{"formula": "Ta6C3N", "sg": "R3", "xc": "vdW-DF-cx", "volume [Å³/atom]": 12.6}
{"formula": "MnOs", "sg": "P-6m2", "xc": "r²SCAN", "volume [Å³/atom]": 13.7}
{"formula": "CsCl-type LaZn", "sg": "Pm-3m", "xc": "r²SCAN", "volume [Å³/atom]": 26.4, "lab value": "volume = 26.37 Å³/atom (diffraction)"}
{"formula": "Ca2BiVO6", "sg": "Cmc2_1", "xc": "r²SCAN+U", "volume [Å³/atom]": 14.7}
{"formula": "LiNdTi2O6", "sg": "Pmc21", "xc": "r²SCAN+rVV10", "volume [Å³/atom]": 11.1}
{"formula": "ZnBeO2", "sg": "Pna2_1", "xc": "vdW-DF3-opt2", "volume [Å³/atom]": 9.1}
{"formula": "Sc3SiTe2", "sg": "R-3m", "xc": "r²SCAN", "volume [Å³/atom]": 24.0}
{"formula": "Y3Ir3Al", "sg": "Cmcm", "xc": "r²SCAN", "volume [Å³/atom]": 20.6}